Calculated properties

GaP by PBE0@PBE → computed band gap 2.87 eV; vs expt.: band gap 2.26 eV (zinc blende, indirect)
GePbCSn (P-4m2) by PBE+D3(BJ) → computed band gap 0.00 eV
MnLi<sub>4</sub>F<sub>7</sub> (F-43m) by DFT (PBE) → computed band gap 0.00 eV
SnV2S6, sheet, on the lattice of SnPt2S6 by DFT (r2SCAN) → computed band gap 0.00 eV
Co<sub>3</sub>HfB<sub>2</sub> (P6/mmm) by DFT (LDA) → computed band gap 0.00 eV
H2GeMoO6 (R-3), on the lattice of H2SnMoO6 by hybrid DFT (HSE06) → computed band gap 2.33 eV
In<sub>2</sub>PAs (P3m1) by GW (G0W0 from PBE) → computed band gap 0.61 eV
TlCsCl<sub>3</sub> (Fm-3m), under biaxial strain of -1% in the (001) plane by rev-vdW-DF2 → computed band gap 0.87 eV; vs expt.: unstrained TlCsCl3 (double perovskite): band gap 2.5 eV (indirect)
InGaN2 (P3m1) by r²SCANh → computed band gap 1.33 eV; vs expt.: In0.5Ga0.5N (alloy, wurtzite, P63mc): band gap 1.75 eV (film, 295 K, optical absorption)
PtCs<sub>2</sub>I<sub>6</sub> (Fm-3m) by WC (remark: doubtful: the gap is so narrow that the bands may be crossed or inverted) → computed band gap 0.07 eV; vs expt.: band gap 1.3 eV (powder, experimental gap)
monoclinic NiP<sub>2</sub>, under biaxial strain of -0.8% in the (100) plane by HSEsol (remark: doubtful: the k-points may have missed a band edge, or a crossing of bands) → computed band gap 1.24 eV; vs expt.: unstrained NiP2 (monoclinic, C2/c): band gap 0.5 eV (polycrystal, thermal gap extrapolated to 0 K, resistivity vs temperature)
PtSSe, sheet by hybrid DFT (HSE06) → computed band gap 2.24 eV
Li<sub>2</sub>Cs<sub>2</sub>SiO<sub>4</sub> (P-1), -3.6% equibiaxial strain in (100), other strain components zero by HSE06@PBE → computed band gap 5.91 eV
rutile MoO<sub>2</sub>, 5 GPa, relaxed from P-421m by DFT (r2SCAN) → computed band gap 0.00 eV
VCaSrO<sub>4</sub> (I4mm), -2.4% axial strain along [001] at fixed cross-section by DFT (PBEsol) → computed band gap 0.00 eV
SnPbAs<sub>2</sub> (R3m) by PBE+D3(BJ) (remark: doubtful: the gap is so narrow that the bands may be crossed or inverted) → computed band gap 0.12 eV